{"compound": "Ga3AlP4", "space_group": "Amm2, orthorhombic", "system": "-2% biaxial strain in the (001) plane", "method": "GFN1-xTB (tight binding)", "strain energy Es [meV atom⁻¹]": 6.161, "average in-plane stress (σxx + σyy)/2 (tensile > 0) [GPa]": -2.283}
{"compound": "MgZnO2", "space_group": "Pmn21, orthorhombic", "system": "-0.8% uniaxial strain along [001]", "method": "PET-MAD-S 1.6 (machine-learned potential)", "min. optical phonon freq. at Γ (imag. as negative) [cm⁻¹]": 78.46}
{"compound": "ScInN2", "space_group": "Cmmm, orthorhombic", "method": "GGA-PBE", "remark": "doubtful", "electron band mass [mₑ]": 0.54}
{"compound": "In3As2Sb", "space_group": "I-4m2, tetragonal", "method": "MACE-MPA-0 (machine-learned potential)", "Hill shear modulus [GPa]": 18.71, "Hill Young's modulus EH [GPa]": 49.56, "elastic constant C11 [GPa]": 78.28, "elastic constant C12 [GPa]": 23.54, "elastic constant C13 [GPa]": 39.88, "elastic constant C33 [GPa]": 60.34}
{"compound": "CuCl2", "system": "isolated sheet, +3% uniaxial strain in its plane, at right angles to a shortest lattice vector", "method": "WC", "largest local spin magnetic moment μ_spin [μB]": 0.057}
{"compound": "KNbCl6", "space_group": "F-43m, cubic", "method": "PBE+D3(BJ)", "remark": "without LO-TO splitting", "highest-frequency Γ mode without LO–TO splitting [cm⁻¹]": 362}
{"compound": "ZrTiSi4", "space_group": "C2/m, monoclinic", "method": "GGA-PBEsol", "calculated bandgap [eV]": 0.00}
{"compound": "NaCdSb", "space_group": "Pnma, orthorhombic", "system": "-1.2% biaxial strain in the (100) plane", "method": "SevenNet-0 (machine-learned potential)", "strain energy Es [meV atom⁻¹]": 1.124, "average in-plane stress (σxx + σyy)/2 (tensile > 0) [GPa]": -0.536}
{"compound": "Rh3Pb2Se2", "space_group": "R-3m, rhombohedral", "method": "r²SCAN", "volume per atom [A^3/atom]": 20.1}
{"compound": "LaLi6Sc", "space_group": "R-3m, rhombohedral", "method": "PET-OMat-S (machine-learned potential)", "remark": "without LO-TO splitting", "highest-frequency Γ mode without LO–TO splitting [cm⁻¹]": 324}
{"compound": "Mg2LuTaO6", "space_group": "P4/mmm", "method": "r²SCAN", "theoretical density [g cm⁻³]": 6.193, "mean distance to the closest neighbouring atom [Å]": 2.108, "length of lattice vector a [Å]": 4.056, "lattice constant c [Å]": 8.158, "average Lu-site bond length (6 nearest neighbors) [Å]": 2.065}
{"compound": "spinel Sn3N4", "space_group": "Fd-3m, cubic", "method": "GGA-PBE", "remark": "doubtful: the gap is so narrow that the bands may be inverted", "hole eff. mass (directional harmonic avg.) [mₑ]": 0.837}
{"compound": "SrHf5", "space_group": "P2/m, monoclinic", "system": "+0.75% uniaxial strain along [010]", "method": "DFT-LDA", "DOS near EF (about ±0.2 eV) [states/eV per atom]": 1.260}
{"compound": "Hf5ZrCN5", "space_group": "Cm, monoclinic", "method": "PET-OMat-S (machine-learned potential)", "min. optical phonon freq. at Γ (imag. as negative) [cm⁻¹]": 97.83}
{"compound": "In5P2As3", "space_group": "Imm2, orthorhombic", "system": "+0.75% biaxial strain in the (010) plane", "method": "HSE", "calculated min. direct gap [eV]": 0.645, "experimental value": "In5P2As3 (alloy, F-43m): band gap 0.79 eV (film, 77 K, photoluminescence)"}
{"compound": "LiFeGe2O6", "space_group": "C2/c, monoclinic", "method": "PBE+U", "total magnetic moment per atom [μ_B/atom]": 0.00}
{"compound": "Si3Ge3P8", "space_group": "Pm, monoclinic", "method": "GGA-PBE", "volume per atom [A^3/atom]": 22.0}
{"compound": "SnSe", "system": "isolated sheet", "method": "HSE", "calculated min. direct gap [eV]": 1.464}
{"compound": "Zn2Ta2O7", "space_group": "Fd-3m, cubic", "method": "GGA-PBE", "bulk elastic modulus [GPa]": 144}
{"compound": "Si5C4Ge", "space_group": "Imm2, orthorhombic", "system": "-0.75% biaxial strain in the (001) plane", "method": "r²SCAN", "length of lattice vector a [Å]": 3.135, "unit-cell edge length b [Å]": 16.30, "lattice constant c [Å]": 4.618, "theoretical density [g cm⁻³]": 3.674, "mean distance to the closest neighbouring atom [Å]": 1.937, "shortest Ge nearest-neighbour distance [Å]": 2.270}
{"compound": "Ga2SiO5", "space_group": "Pnnm, orthorhombic", "system": "+1% biaxial strain in the (010) plane", "method": "SevenNet-l3i5+D3(BJ) (machine-learned potential)", "strain energy Es [meV atom⁻¹]": 1.734, "average in-plane stress (σxx + σyy)/2 (tensile > 0) [GPa]": 2.311}
{"compound": "InAgZr2O6", "space_group": "I-42m, tetragonal", "system": "on the lattice of InAgTi2O6", "method": "revTPSS", "hole eff. mass (directional harmonic avg.) [mₑ]": 2.263}
{"compound": "Ga2SeS", "space_group": "P-6m2, hexagonal", "system": "-1% biaxial strain in the (0001) plane", "method": "PBE+D3(BJ)", "remark": "without LO-TO splitting", "highest-frequency Γ mode without LO–TO splitting [cm⁻¹]": 347, "experimental value": "unstrained GaSe0.5S0.5 (alloy, layered hexagonal, P63/mmc): highest zone-centre phonon 340 cm⁻¹ (Raman spectroscopy)"}
{"compound": "Sc2In3AlN6", "space_group": "Pmm2, orthorhombic", "system": "at 8 GPa", "method": "GGA-PBEsol", "longest center-to-vertex distance in the Sc coordination polyhedron [Å]": 2.251, "volume change [%]": -3.637}